1. orthorhombic Cs2KNaOAt2 in Immm: PET-MAD-S 1.6 (machine-learned potential) (remark: doubtful: the cell and its end members may not have kept one structure) energy of mixing from Cs2Na2OAt2 and Cs2K2OAt2 in the I4/mmm structure 2.971 meV/atom
2. orthorhombic hafnium(IV) oxide (HfO2) in Pca2_1: PET-MAD-S 1.6 (machine-learned potential) volume 11.1 Å³/atom [expt.: HfO2 (P21/c): volume = 11.53 Å³/atom (diffraction)]